First-principles data

V3MoO8 (C2/m) by r²SCAN -> unit cell dimension a 9.227 Å, length of lattice vector b 5.780 Å, lattice parameter c 4.610 Å, density ρ 5.090 g/cc, mean nearest-neighbor separation 1.936 Å, conventional unit-cell parameter β 90.71 degrees
Nb2TaHf3C6 (P-3m1) by GGA-PBE -> unit cell dimension a 3.220 Å, lattice parameter c 15.84 Å, density ρ 11.37 g/cc, mean nearest-neighbor separation 2.265 Å, shortest C nearest-neighbour distance 2.249 Å, d_max from C to its first coordination shell 2.318 Å
B27 titanium monosilicide, uniaxially strained by +1.5% along [100] by GGA-PBEsol -> unit cell dimension a 6.551 Å, length of lattice vector b 3.601 Å, lattice parameter c 4.952 Å, density ρ 4.318 g/cc, mean nearest-neighbor separation 2.465 Å, shortest Si nearest-neighbour distance 2.388 Å [experiment: TiSi (Pnma): a = 6.55, b = 3.64, c = 4.99 Å (published cell of synthetic TiSi, on the paper's own axes); unstrained TiSi (orthorhombic, Pnma): density 4.32 g/cm³ (theoretical density)]
La2Ni4Zn3Ge3 (P6/mmm), -1.2% biaxial strain in the (0001) plane by GGA-PBEsol -> unit cell dimension a 5.217 Å, lattice parameter c 8.037 Å, density ρ 8.121 g/cc, mean nearest-neighbor separation 2.590 Å, shortest Zn nearest-neighbour distance 2.524 Å, d_max from Zn to its first coordination shell 2.609 Å